Benchmark for Rb (Im-3m)

Plasma energy
- calculated, DFT (PBE): 3.801 eV
- calculated, WC: 4.334 eV
- calculated, DFT (PBEsol): 3.805 eV
- calculated, PBE+SOC: 4.339 eV
- calculated, DFT-LDA: 4.279 eV
- calculated, AM05: 3.739 eV
- calculated, r2SCAN meta-GGA: 3.82 eV
- calculated, PBEsol+D3(BJ): 3.908 eV
- calculated, revPBE: 4.376 eV
- calculated, optB88-vdW: 4.278 eV
- calculated, vdW-DF-cx: 4.342 eV
- lab: 3.65 eV (from optical plasma edge, core polarisation neglected)

Bulk modulus
- calculated, r2SCAN meta-GGA: 2.65 GPa
- calculated, vdW-DF: 6.62 GPa
- calculated, r2SCAN+D3(BJ): 2.89 GPa
- calculated, PBEsol+D3: 3.52 GPa
- calculated, DFT-LDA: 3.6 GPa
- calculated, DFT (PBEsol): 2.96 GPa
- calculated, rev-vdW-DF2: 4.52 GPa
- calculated, AM05: 2.65 GPa
- calculated, DFT (PBE): 2.78 GPa
- calculated, PET-OMat-S (machine-learned potential): 3.83 GPa
- calculated, optB88-vdW: 6.69 GPa
- calculated, r2SCAN+rVV10: 2.81 GPa
- calculated, WC: 6.95 GPa
- calculated, PBE+D3(BJ): 3.17 GPa
- lab: 2.46 GPa (bcc (Rb-I), powder, 300 K, x-ray diffraction)

C11
- calculated, PBE+D4: 3.55 GPa
- calculated, rev-vdW-DF2: 4.98 GPa
- calculated, DFT-LDA: 3.87 GPa
- calculated, WC: 9.3 GPa
- calculated, PET-MAD-S 1.6 (machine-learned potential): 2.56 GPa
- calculated, r2SCAN meta-GGA: 3.1 GPa
- calculated, PET-OMat-S (machine-learned potential): 4.16 GPa
- calculated, r2SCAN+D3(BJ)+SOC: 3.36 GPa
- calculated, DFT (PBEsol): 3.34 GPa
- calculated, r2SCAN+rVV10: 3.41 GPa
- calculated, optB88-vdW: 8.54 GPa
- calculated, DFT (PBE): 3 GPa
- calculated, PET-OMAD-S (machine-learned potential): 4.36 GPa
- calculated, PBEsol+D3: 4.22 GPa
- lab: 2.96 GPa (bcc)
- lab: 3 GPa (bcc, 298 K)
- lab: 3.42 GPa (6 K)